First-principles data

| Compound | Space group | System | measured | Theory | Remark | Result |
|---|---|---|---|---|---|---|
| CH₂ClI | Pna2₁ | at 4 GPa | - | rVV10 | - | m_e* 1.05 m_e |
| pentaniobium trisilicide | I4/mcm | at 12 GPa | - | r2SCAN+D3(BJ)-ATM | - | electronic density of states near the Fermi level (within about 0.4 eV) 0.373 states/eV per atom |
| Ag2Cu4Pt | Imm2 | - | - | r2SCAN | - | mean atomic volume 13.8 Å³/atom |
| rock-salt zinc oxide | - | - | ZnO (P63mc): shear modulus = 45.6 GPa (polycrystal, 298 K, density 5700 kg/m3, read from graph), Young's modulus = 123 GPa (298 K, isotropic average from single-crystal elastic constants) | LDA+U | - | G_VRH 92.67 GPa; Hill-averaged Young's modulus 243.2 GPa; C11 300.9 GPa; C12 173.6 GPa; C44 119.2 GPa |
| nickel tin antimonide (Ni₅SnSb) | P4/mmm | - | - | SevenNet-0 (machine-learned potential) | - | bulk elastic modulus 163 GPa |
| Cr₃Co₄Sn₂ intermetallic | P-3m1 | - | - | HSE06 | not the ground state | magnetic moment 1.85 μ_B/atom |
| Ti₈Al₄CN₃ | P-3m1 | uniaxial strain ∥ [1-100]: -3% | - | LDA | - | electronic density of states near the Fermi level (within about 0.4 eV) 0.438 states/eV per atom |
| TaFe₂Al intermetallic | P4/mmm | - | - | r2SCAN | - | mass density 10.37 g/cm3; average nearest-neighbor distance ⟨d_NN⟩ 2.551 angstrom; lattice parameter a 2.974 angstrom; lattice parameter c 5.785 angstrom; ⟨d_NN⟩ (Ta site, 8-fold coordination) 2.556 angstrom |
| Sr₃NiN₂O | P4/mmm | +1.5% (001) biaxial strain, out-of-plane dimension fixed | - | PBEsol | - | largest local magnetic moment (spin contribution) 0.936 μ_B; strain energy per atom 4.182 meV atom⁻¹; average of the two in-plane principal stresses (tension taken as positive) 2.581 GPa |
| Ru₄Pd₅ intermetallic | I4/mmm | - | - | SevenNet-l3i5 (machine-learned potential) | - | bulk elastic modulus 198 GPa |
| cesium copper tribromide | I4/mmm | - | CsCuBr3 (C2221): volume = 30.98 Å³/atom (diffraction) | HSE06 | - | mean atomic volume 33.1 Å³/atom |
| C₃H₂₀N₄Se₁₀ | Fmm2 | - | - | r2SCAN+D3(BJ) | - | theoretical minimum direct band gap 1.403 eV |